DFT results

formula & symmetry & expt. & functional & remark & net moment [μB per atom] \\
\hline
TiHgB & P63/mmc & - & r²SCAN & - & 0.0 \\
RbAuO & I4/mmm & - & GGA-PBE & - & 0.0 \\
NaOH & Cmc21 & - & GGA-PBE & - & 0.0 \\
HfZrSiO6 & C2 & - & GGA-PBE & - & 0.0 \\
LiCdInF6 & P-31c & - & r²SCAN & - & 0.0 \\
Mn2Fe2B & Pbcm & - & r²SCAN & the magnetic order is undecided & 0.0 \\
CaPr3Ga2 & P-3m1 & - & r²SCAN & 4f moments left out; the magnetic order is undecided & 0.1 \\
Li2ZnB2O5 & Cm & - & r²SCAN & - & 0.0 \\
La3Ni2B2N3 & I4/mmm & - & r²SCAN & - & 0.0 \\
K2LiGaAs2 & Ibam & - & GGA-PBE & - & 0.0 \\
Hf3InH & Pm-3m & - & GGA-PBE & - & 0.0 \\
CuS & P-3m1 & - & r²SCAN+rVV10 & - & 0.0 \\
Ti2NbPt & Ama2 & - & r²SCAN & - & 0.0 \\
Dion–Jacobson layered perovskite CsLaTa2O7 & - & - & r²SCANh & - & 0.0 \\
AgLuS2 & R-3m & - & GGA-PBE & - & 0.0 \\
K2RuO4 & P-3m1 & - & r²SCAN & - & 0.0 \\
AgIO3 & P213 & - & r²SCAN & - & 0.0 \\
SrBe5N4 & I-4 & - & r²SCAN & - & 0.0 \\
K2ZrGe2O7 & C2/c & - & r²SCAN & - & 0.0 \\
LaPd2Sn2 & P4/nmm & - & r²SCAN & - & 0.0 \\
Ca3N2 & Ia-3 & - & r²SCAN+rVV10 & - & 0.0 \\
Ag2FeSnSe4 & I-42m & - & r²SCAN & - & 0.0 \\
Hf4Ni4Ir3Pt5 & Cmmm & - & r²SCAN & - & 0.0 \\
cubic perovskite CsCdCl3 & - & - & r²SCAN & - & 0.0 \\
TiFeSi & P-62m & - & r²SCAN & - & 0.0 \\
BaPdSn & P4/nmm & - & r²SCAN & - & 0.0 \\
LiGaB2O5 & P-1 & - & r²SCAN & - & 0.0 \\
FeCl2 & P63/mmc & FeCl2 (R-3m): saturation moment per atom 1.467 μB (single crystal, in a saturating field, 4.2 K, saturation magnetisation above the metamagnetic transition) & r²SCAN+rVV10 & - & 0.0 \\
CrFe2GaGe2 & Cmmm & - & r²SCAN & - & 1.0 \\
ThFe3Al2 & Cmmm & - & r²SCAN & - & 1.2 \\
Ag5(PO4)Te & P4/nmm & - & r²SCAN+rVV10 & - & 0.0 \\
elpasolite K2LiAlF6 & - & - & r²SCAN0 & - & 0.0 \\